| formula | space group | case | experiment | functional | mean atomic volume [Å3/atom] |
|---|---|---|---|---|---|
| cesium thallium gallium hydride Cs2TlGaH4 | Amm2, #38 | - | - | r2SCAN | 24.8 |
| lithium technetium germanide LiTcGe4 | I4/mcm, #140 | spin-restricted | - | r2SCAN | 16.6 |
| cesium tantalum telluride Cs3TaTe4 | Cmc2_1, #36 | - | - | PBE | 50.8 |
| YBr3 | Fddd | - | - | r²SCAN+D4 | 35.8 |
| 2H-lead diiodide | - | - | volume 41.79 Å³/atom (diffraction) | vdW-DF-cx | 41.6 |
| potassium orthogermanate | C2/c, #15 | - | K4GeO4 (P-1): volume 18.37 Å³/atom (diffraction) | PBE | 19.5 |
| cadmium arsenide CdAs | P4_2/mnm, #136 | - | - | r²SCAN+rVV10 | 26.3 |
| niobium silicide Nb3Si | I-42m, #121 | - | Nb3Si (Pm-3m): volume 18.79 Å³/atom (diffraction) | r2SCAN | 16.9 |
| thallium copper gold telluride Tl2CuAuTe2 | Pmn2_1, #31 | - | - | r²SCAN+rVV10 | 26.0 |
| rubidium potassium copper phosphide RbK2Cu3P2 | R-3m, #166 | - | - | r2SCAN | 23.7 |
| intermetallic Zr6Ni2Sn | Immm, #71 | - | - | r2SCAN | 20.3 |
| KAs4O6Br | P6/mmm, #191 | - | volume 17.91 Å³/atom (diffraction) | r²SCAN+rVV10 | 17.5 |
| Zn4AlSbTe4 | I-4 | - | - | r2SCAN | 28.9 |
| PbCu(OH)4·H2O | P1 | - | - | r2SCAN | 11.7 |
| NbCoB | P4/nmm | - | - | r2SCAN | 11.0 |
| LiMn2O6As | P-1, #2 | - | - | r²SCAN+U | 10.9 |
| calcium manganese chromium oxide CaMnCr2O6 | Amm2, #38 | - | - | r²SCAN+U | 12.1 |
| sodium lithium lutetium oxide NaLiLu2O4 | R3m, #160 | - | - | HSE06 | 12.9 |
| lanthanum scandium molybdenum oxide La2ScMoO6 | R-3, #148 | - | - | r2SCAN | 13.2 |
| Mn5PdSn2 | P4/mmm | - | - | r2SCAN | 16.8 |
| Y3FeO6 | Amm2 | - | - | r2SCAN | 12.9 |
| Bi2CaTe2S2 | Pnma, #62 | - | - | rev-vdW-DF2 | 28.6 |
| lead zinc tungstate | R-3, #148 | - | - | r2SCAN | 12.8 |
| lanthanum scandium chromium oxide La2ScCrO6 | C2/c, #15 | - | - | r2SCAN | 12.5 |
| NbVO4 | I41md | - | - | PBE | 11.1 |
| ZnMgB2O5 | P-1, #2 | - | - | r²SCAN+rVV10 | 9.4 |
| Sr2RaI2Br4 | P-3m1, #164 | - | - | vdW-DF3-opt2 | 38.3 |
| intermetallic Li3Ga14 | R3m, #160 | - | - | r2SCAN | 19.8 |
| Ti2Ge3O10 | Cm, #8 | - | - | r2SCAN | 9.8 |
| europium tantalum nitride EuTa4N5 | P6_3/mmc, #194 | - | - | r2SCAN | 11.4 |
| intermetallic Pa2Pt5In4 | R3m, #160 | - | - | r2SCAN | 20.9 |
| Na3CaS2O8F | I222, #23 | - | - | PBEsol | 13.7 |